Volume: calculated and measured

Na2Au (I4/mcm). Calculations give 24.56 Å³/atom with PBEsol, 23.11 Å³/atom with LDA, 25.77 Å³/atom with PBE, 26.09 Å³/atom with SevenNet-l3i5 (machine-learned potential) and 24.89 Å³/atom with r2SCAN. In the lab it is 25.31 Å³/atom (diffraction).

CdCl2-type NiCl2 (R-3m). Calculations give 23.31 Å³/atom with PBE0, 20.25 Å³/atom with PBEsol, 23.35 Å³/atom with HSE06, 20.82 Å³/atom with r2SCAN and 23.5 Å³/atom with PBE. In the lab it is 20.31 Å³/atom (diffraction).

C15 PuMn2 (Fd-3m). Calculations give 15.51 Å³/atom with PBE. Experiment gives 16.14 Å³/atom (diffraction).

scheelite-type NH4TcO4. Calculations give 10.49 Å³/atom with r2SCAN+rVV10. Measurements give 11.05 Å³/atom (diffraction).

K4P3 (Cmcm). Calculations give 29.34 Å³/atom with PBEsol, 30.88 Å³/atom with PET-OMat-S (machine-learned potential), 30.01 Å³/atom with r2SCAN, 30.95 Å³/atom with PBE and 29.82 Å³/atom with PET-MAD-S 1.6 (machine-learned potential). In the lab it is 29.86 Å³/atom (diffraction).

Na (P63/mmc). Calculations give 36.3 Å³/atom with r2SCAN+D3(BJ), 37.74 Å³/atom with r2SCAN, 36.47 Å³/atom with MACE-MPA-0 (machine-learned potential), 36.36 Å³/atom with PBEsol and 33.36 Å³/atom with LDA. Measurements give 37.81 Å³/atom (5 K, diffraction).

Cs2LiNd(BO3)2 (Pbcm). Calculations give 15.52 Å³/atom with r2SCAN. Measurements give 15.47 Å³/atom (296 K, diffraction).

α-ZnP2O6. Calculations give 11.36 Å³/atom with r2SCAN, 11.59 Å³/atom with HSE06, 11.19 Å³/atom with r2SCAN+rVV10 and 11.3 Å³/atom with r2SCANh. In the lab it is 11.31 Å³/atom (diffraction).

B2 TmMg (Pm-3m). Calculations give 25.94 Å³/atom with LDA, 26.3 Å³/atom with PET-OMat-S (machine-learned potential), 26.41 Å³/atom with PBE and 26.27 Å³/atom with r2SCAN. Experiment gives 25.47 Å³/atom (diffraction) and 26.24 Å³/atom (diffraction).

EuBi2O4Br (P4/mmm). Calculations give 18.47 Å³/atom with PET-OMat-S (machine-learned potential), 17.78 Å³/atom with r2SCAN, 18.42 Å³/atom with MACE-MPA-0 (machine-learned potential) and 18.35 Å³/atom with PBE. Experiment gives 17.46 Å³/atom (diffraction).

NbPtSi (Pnma). Calculations give 15.23 Å³/atom with MACE-MPA-0 (machine-learned potential), 14.7 Å³/atom with LDA, 15.42 Å³/atom with PBE, 15.19 Å³/atom with r2SCAN and 14.97 Å³/atom with PBEsol. In the lab it is 15.00 Å³/atom (diffraction).

SrPt2Cd4 (P42/mnm). Calculations give 21.53 Å³/atom with r2SCAN+rVV10 and 21.93 Å³/atom with r2SCAN. Experiment gives 21.71 Å³/atom (293 K, diffraction).